First-principles data

MACE-MPA-0 (machine-learned potential) run on lanthanum dialuminide (Cmmm, No. 65) finished: E_f = -0.3 eV per atom [lab value: LaAl2 (Fd-3m): formation enthalpy = -36 kcal/mol (298 K)]
LDA run on 2H-WSe2 (P63/mmc), -3.6% biaxial strain in the (0001) plane finished: cell volume per atom = 18 Å^3/atom [lab value: unstrained WSe2 (P63/mmc): volume = 20.26 Å³/atom (diffraction)]
PET-MAD-S 1.6 (machine-learned potential) run on HfZrN2 (P4/mmm), -3% biaxial strain in the (001) plane finished: energy relative to the unstrained structure = 41.70 meV atom⁻¹, direction-averaged in-plane stress σip (positive for tension) = -20.29 GPa
r2SCAN run on Sr₄Mg₃FeF₁₆ (strontium magnesium iron fluoride) (Cm, No. 8) finished: total magnetic moment per atom = 0.2 μB per atom
PBEsol run on Hf₂FePt₃ intermetallic (R3̄m, No. 166) finished: cell volume per atom = 16 Å^3/atom
revPBE run on ScAlN₂ (scandium aluminum nitride) (P3m1, No. 156), at 5 GPa (remark: doubtful) finished: electron band mass = 0.77 m_0
PBE run on ZnSiN2 (P-6m2) finished: lowest zone-centre optic mode frequency (negative when imaginary) = -237.1 cm⁻¹
revPBE run on TaNbO5 (Pm), +2.4% biaxial strain in the (001) plane, other dimensions held finished: calculated direct gap Eg,dir = 2.105 eV